Simulation summary

Q: What does PBEsol give for AuAgTi (I4mm, no. 107) (remark: without LO-TO splitting)?
A: The ω$_{max}$(Γ) is 231 cm^-1.

Task: estimate the HSE06 result for Ba$_3$GeO$_5$ (P-43m, no. 215) (remark: without LO-TO splitting).
Answer: ω$_{max}$(Γ) 754 cm^-1

Q: What does PBEsol give for HfZrZn2 (Fm-3m) (remark: doubtful)?
A: The bulk resistivity at room temperature is 27.0 micro-ohm cm.

Experimentally, BeO (P63mc) has a volume of 6.90 Å³/atom (diffraction).
Q: What does PET-OMat-S+D3(BJ) (machine-learned potential) give for beryllium oxide (P6$_3$/m, no. 176)?
A: The volume per atom is 8.2 Å³/atom.

In experiments on unstrained SiO2 (P42/mnm), the optical gap is 8.75 eV (single crystal, 290 K, optical absorption threshold).
Q: What does SOGGA11-X give for alpha-quartz silica (+1.5% [0001] uniaxial strain, lateral dimensions fixed)?
A: The computed minimum vertical band gap is 9.877 eV.

Task: estimate the PBEsol result for CoWZrSi$_2$ (I-4m2, no. 119).
Answer: formation enthalpy -0.42 eV atom⁻¹

Q: What does PBEsol give for AlZnLa (P-6m2, no. 187)?
A: The D(E) averaged from about 0.2 eV below to about 0.2 eV above E$_F$ is 0.961 states/eV per atom, the mean Fermi velocity ⟨v$_F$⟩ is 3.116 10⁵ m/s, the isotropically averaged Drude plasma energy is 3.487 eV, the in-plane Drude plasma frequency is 3.329 eV, the intraband plasma frequency ω$_p$ (E ∥ c) is 3.784 eV and the mean ρ$_0$ × λ over crystal directions is 14.69 10⁻¹⁶ Ω m².

Task: estimate the SevenNet-0 (machine-learned potential) result for GaY$_3$N (Pm-3m, no. 221).
Answer: formation enthalpy -1.05 eV atom⁻¹

Q: What does r2SCAN give for NaCa2InCl6 (R3)?
A: The static dielectric constant κ is 10.4.

Q: What does r2SCAN give for Cd2CuInS4 (I-42m) (remark: without LO-TO splitting)?
A: The ω$_{max}$(Γ) is 306 cm^-1.

Q: What does r2SCAN give for KC$_2$S$_2$ (I4/mmm, no. 139)?
A: The static dielectric constant κ is 5.7.

Q: What does r2SCAN give for RuLaAs$_2$ (R-3m, no. 166)?
A: The lowest zone-centre optic mode frequency (negative when imaginary) is 111.3 cm^-1.

Task: estimate the r2SCAN result for Ag2Cu3 (C2/m) (on the lattice of Pd2Cu3).
Answer: computed bandgap energy 0.00 eV

Q: What does r2SCAN give for Zn5Sn3Se8 (R-3m)?
A: The density is 6.262 g/cm^3, the average nearest-neighbour interatomic distance is 2.735 Å, the lattice parameter along the a axis is 7.888 Å, the c-axis lattice parameter is 19.41 Å and the mean bond length between the Zn site and its 6 nearest neighbours is 2.724 Å.

Q: What does HISS+SOC give for Al$_4$NiPt$_2$Ru (Cmmm, no. 65)?
A: The computed bandgap energy is 0.00 eV.

Task: estimate the TM result for Hf2PtPd (P4/mmm).
Answer: D(E) averaged from about 0.2 eV below to about 0.2 eV above E$_F$ 0.882 states/eV per atom and mean Fermi velocity ⟨v$_F$⟩ 5.370 10⁵ m/s

Q: What does PBEsol give for IrRuSrAs$_2$ (I-4m2, no. 119)?
A: The formation enthalpy is -0.66 eV atom⁻¹.

Q: What does PBEsol give for HfLi$_2$Sr$_2$Se$_5$ (C2/m, no. 12) (biaxial ε$_∥$ = -0.5%, (001) plane)?
A: The lowest zone-centre optic mode frequency (negative when imaginary) is 36.37 cm^-1.

Task: estimate the PET-OMat-S (machine-learned potential) result for Pt2Pd2In (Immm).
Answer: formation enthalpy -0.25 eV atom⁻¹

Q: What does rVV10 give for AlZn$_2$Ag (I-4m2, no. 119)?
A: The volume per atom is 16.4 Å³/atom.

Q: What does r2SCAN+D3(BJ) give for LiNaS (P4/nmm, no. 129) (remark: doubtful: it includes the strain energy of another functional's geometry)?
A: The formation enthalpy is -1.48 eV atom⁻¹.

Task: estimate the PBEsol result for SrMgAu2Si2 (P-3m1).
Answer: D(E) averaged from about 0.2 eV below to about 0.2 eV above E$_F$ 0.357 states/eV per atom, G$_{Hill}$ 41.11 GPa, isotropic Young's modulus in the Voigt–Reuss–Hill (VRH) scheme 105.4 GPa, C11 179.4 GPa, C12 69.94 GPa and C13 48.55 GPa

Q: What does r2SCAN+D3(BJ)-ATM give for VRuPtAu (Pmmm) (-3% biaxial strain in the (100) plane) (remark: doubtful)?
A: The volume per atom is 14.4 Å³/atom.

Q: What does MACE-MPA-0 (machine-learned potential) give for Co2Al2Ge (P-3m1)?
A: The C44 is 90.51 GPa, the Poisson's ratio (Hill) is 0.282, the polycrystalline longitudinal sound velocity is 6.807 km/s, the transverse elastic wave velocity in the polycrystal is 3.751 km/s and the Debye temperature from elastic constants is 522.8 K.